PBEsol run on cubic Hf4NiPd7Al4 (space group P-43m, No. 215) finished: formation energy = -0.80 eV/atom
PBEsol run on monoclinic Ca3MgZn2N2P2 (space group Pm, No. 6) finished: onset of strong absorption (10 per μm) = 2.136 eV, reflectance at 589 nm = 36.55 %, refractive index at 589 nm = 4.011, extinction coefficient at 589 nm = 0.420, refractive index at 193 nm = 1.541, extinction coefficient at 193 nm = 1.891
PBEsol run on monoclinic InAl3P2SbAs (space group Cm, No. 8), (100)-plane biaxial strain: +2%, cell clamped out of plane finished: mean electron effective mass = 0.12 m_e
r2SCAN run on monoclinic ordered NiGe0.5Si0.5 (space group P21/m, No. 11), (001) biaxial strain, ε = +1% finished: volume = 12.7 Å³/atom
r2SCAN run on orthorhombic GaVO4 (space group Cmmm, No. 65) finished: transverse speed of sound in a polycrystal = 4.461 km/s, elastic Debye temperature = 692.2 K
TM run on orthorhombic FeMnNi3 (space group Cmcm, No. 63) finished: density of states within about 0.2 eV of the Fermi level = 0.672 states/eV per atom, spin polarisation near the Fermi level = -55.62 %, largest spin moment on one atom = 3.482 μB
r2SCAN run on brannerite-type ZnV2O6, uniaxial strain ∥ [001]: -2% finished: lattice constant a = 9.265 Å, lattice constant b = 3.525 Å, lattice constant c = 6.441 Å, density = 4.494 g/cm³, mean distance to the nearest neighbour = 1.745 Å, shortest distance from O to its first shell of neighbours = 1.668 Å; vs measured: ZnV2O6 (C2/m): a = 9.245, b = 3.528, c = 6.573 Å (powder XRD, on the paper's own axes); unstrained ZnV2O6 (C2): density = 4.38 g/cm³ (single crystal, X-ray density)
r2SCAN run on rhombohedral MnCoF6 (space group R-3, No. 148) (remark: not the ground state) finished: shear modulus (Hill average) = 35.20 GPa, Young's modulus (Hill average) = 78.36 GPa, elastic constant C11 = 68.90 GPa, elastic constant C12 = -11.13 GPa, elastic constant C13 = 32.05 GPa, elastic constant C33 = 105.0 GPa